Simulation summary

Formula & Space group & Case & Functional & Remark & Result & observed \\
\hline
Ta11Cr & #65 & - & GGA-PBEsol & - & volume per atom 17.2 Å^3/atom & - \\
Rb2LiAsF6 & #225 & [001] axis strained uniaxially by -1.2% & HSE & doubtful & electron band mass 1.38 m_e & - \\
Mo3Au2 & I4/mmm & - & HSE & - & lowest optical-branch frequency at the BZ center (negative for an imaginary mode) 101.8 cm^-1 & - \\
ZnMoO4 & Cmcm & - & PET-OMat-S (machine-learned potential) & - & volume per atom 13.8 Å^3/atom & ZnMoO4 (P-1): volume = 14.27 Å³/atom (diffraction) \\
Ti5Co & Cmmm & - & GGA-PBEsol & - & theoretical density 5.459 g/cc; mean distance to the closest neighbouring atom 2.587 Å; lattice parameter a 4.410 Å; cell length b 13.53 Å; unit-cell edge length c 3.043 Å; mean distance between the titanium site and the 12 closest atoms 2.822 Å & - \\
InAl5As3Sb3 & #156 & - & GGA-PBEsol & without LO-TO splitting & highest Γ-point phonon frequency 365 cm^-1 & - \\
Ca2ZnO3 & P-3m1 & - & MACE-MPA-0 (machine-learned potential) & - & elastic stiffness c44 51.17 GPa; ν_H 0.354; polycrystalline P-wave velocity 6.467 km s⁻¹; aggregate shear-wave velocity V_S 3.070 km s⁻¹; Debye temperature (elastic) 441.0 K & - \\
GaLuO3 & #63 & - & HSE & - & computed E_g^dir 5.166 eV & - \\